The (001) facet of PtN2 (platinum pernitride) [Pa-3] (4.8 Å film) was studied in DFT (r2SCAN) (remark: doubtful: the cell's symmetry or starting geometry may have kept it from a lower structure), where its ionization potential equals 5.1 eV.

The neutral germanium self-interstitial (Ge_i) in La5Ge2Sb [Fmmm] (32-atom cell) was studied in DFT (r2SCAN), where its DOS within ~0.4 eV of EF equals 0.901 states/eV per atom.

Substitutional tungsten on the molybdenum site (W_Mo) in ScHfMo4 [F-43m] (1 in 16) was studied in DFT (r2SCAN), where its DOS within ~0.4 eV of EF equals 0.783 states/eV per atom.

ordered LiBr0.5I0.5 [Cm] was studied in DFT (PBEsol), where its calculated band gap Eg equals 4.2 eV.

Within DFT (r2SCAN), Se substituting for Ag in Ag2ZnSnS4 [I-42m] (1 in 10) is found to have a lattice parameter a of 5.506 Å, a length of lattice vector c of 12.30 Å, an average of the 4 shortest interatomic distances from the doping site of 2.727 Å and a relative change in volume per atom of 1.688 %.

Ir2Pd2Co3NiSi4 [Fmm2] was studied in r2SCAN+rVV10, where its formation energy from the elements equals -0.4 eV per atom.

Within MACE-MPA-0 (machine-learned potential), substitutional vanadium on the niobium site in A15 Nb3Si (1 in 24) is found to have a substitution energy of 0.0 eV.

Substitutional sulfur on the nitrogen site (S_N) in Ca2PtAuN [P4/mmm] (1 in 8) was studied in EV93, where its DOS within ~0.4 eV of EF equals 0.412 states/eV per atom.

Within HSEsol, neutral interstitial oxygen (O_i) in Zr8CN7 [P4/mmm] (32-atom cell) is found to have a DOS within ~0.4 eV of EF of 0.221 states/eV per atom.

Within hybrid DFT (HSE06), ordered Mg0.5Zn0.5GaAlO4 [Imm2] (remark: doubtful: it includes the strain energy of another functional's geometry) is found to have an energy of mixing ΔE_mix (reference states: ZnGaAlO4 and MgGaAlO4, both in space group Imma) of -1.271 meV per atom.

Hf substituting for Ta in TaVMo6 [P4/mmm] (1 in 4) was studied in r2SCAN+SOC, where its substitution energy equals 0.4 eV.

A neutral lanthanum-site vacancy (V_La) (14-fold site) in La3Pt2Pd2Ge4 [Immm] (33-atom cell) was studied in DFT (PBEsol), where its DOS within ~0.4 eV of EF equals 0.643 states/eV per atom.

the CdZn2S3(10-10) surface [P31m] (17.5 Å film) was studied in DFT (PBEsol), where its surface energy σ equals 0.4 J m⁻².

A neutral germanium antisite on the sulfur site (Ge_S) (site 7 of 9) in ordered Sn0.8Ge0.2S0.9Se0.1 [P1] (40-atom cell, from the pure elements) was studied in hybrid DFT (HSE06) (remark: doubtful: it includes the strain energy of another functional's geometry), where its formation energy equals 1.7 eV.

Within r2SCAN-L, the NaCrF6(001) surface [Fm-3m] (8.1 Å film) is found to have an electron affinity of 7.5 eV.

Substitutional antimony on the sulfur site (Sb_S) in 1T-platinum(IV) sulfide [P-3m1] (1 in 18) was studied in DFT-LDA (remark: doubtful), where its net spin magnetic moment per cell equals 0.074 Bohr magnetons and its largest local magnetic moment (spin contribution) equals 0.007 Bohr magnetons.

Nb5Ir4Rh [P4/mmm] was studied in DFT (r2SCAN), where its volume per atom equals 16 Å3/atom.

Within DFT (PBEsol), CaYAuSn [F-43m] is found to have a Poisson's ratio (Voigt–Reuss–Hill average) of 0.301.

Within DFT (PBEsol), the SrPtAuAl5(100) surface [Imm2] (4.1 Å film) (remark: doubtful) is found to have a DOS within ~0.2 eV of EF of 0.701 states/eV per atom.

Within N12, Ta2W2MoS10 [Cm] is found to have a DOS within ~0.4 eV of EF of 0.250 states/eV per atom.

Within vdW-DF, the alpha-Sr2VO4(100) surface [I4/mmm] (3.8 Å film) is found to have a calculated band gap Eg of 0.0 eV. Experiment gives Sr2VO4 (I4/mmm) a band gap of 0.2 eV (film, optical conductivity).

Within rMS-RPBEl, V2AlN [R-3m] is found to have a DOS within ~0.4 eV of EF of 0.913 states/eV per atom.

Within hybrid DFT (HSE06), a neutral lead-site vacancy (V_Pb) (site 2 of 2) in MgPb3Sn2Te6 [P-1] (36-atom cell, from the pure elements) (remark: doubtful: it includes the strain energy of another functional's geometry) is found to have a formation energy of 1.6 eV.

Substitutional arsenic on the nitrogen site (As_N) in Al2NP [Pmc2_1] (1 in 16) was studied in HSE12, where its calculated max. energy gap near EF equals 1.740 eV and its calculated E_LUMO − E_HOMO equals 1.740 eV.

Within DFT (r2SCAN), a film with its surfaces parallel to the (100) planes of Pd7In (about 8 Å thick, with Al for the outermost In) is found to have a DOS within ~0.2 eV of EF of 1.183 states/eV per atom.

Within MACE-MPA-0 (machine-learned potential), a neutral ruthenium antisite on the platinum site (Ru_Pt) (site 1 of 2) in Mo3RuIrPt [Amm2] (36-atom cell, from the pure elements) is found to have a formation energy of 0.4 eV.

Zn3S2Te [P3m1] was studied in DFT-LDA, where its single-crystal elastic constant C33 equals 134.0 GPa, its single-crystal elastic constant C44 equals 26.78 GPa and its Poisson's ratio (Voigt–Reuss–Hill average) equals 0.305.

Within DFT (r2SCAN), Zn substituting for Pd (next to 11 Ag and 1 Pd) in Pd3Ag13 [Amm2] (1 in 6) is found to have a lattice parameter a of 8.152 Å, a unit-cell parameter b of 8.030 Å, a length of lattice vector c of 8.172 Å, an average of the 12 shortest interatomic distances from the doping site of 2.855 Å and a relative change in volume per atom of -0.185 %.

ordered Sn0.5Si0.5 [P6_3/mmc] was studied in DFT (r2SCAN), where its volumetric mass density equals 4.500 g/cm^3, its mean nearest-neighbour distance equals 2.473 Å, its lattice parameter a equals 4.247 Å, its length of lattice vector c equals 13.87 Å and its average distance between Si and its 4 nearest neighbours equals 2.538 Å.

A neutral indium-site vacancy (V_In) (6-fold site) in AuAg4In7 [Amm2] (24-atom cell) was studied in DFT (r2SCAN), where its average nearest-neighbor outward relaxation at the defect site equals -0.006 Å and its maximum host-atom displacement equals 0.213 Å.

Within r2SCAN+rVV10, ZnInAsTe [R3m] is found to have a volume per atom of 28 Å3/atom.

Within rVV10, a 2D sheet of HfVSnS6 [Cm] (2 layers) is found to have a total magnetic moment per atom of 0.1 μ_B/atom.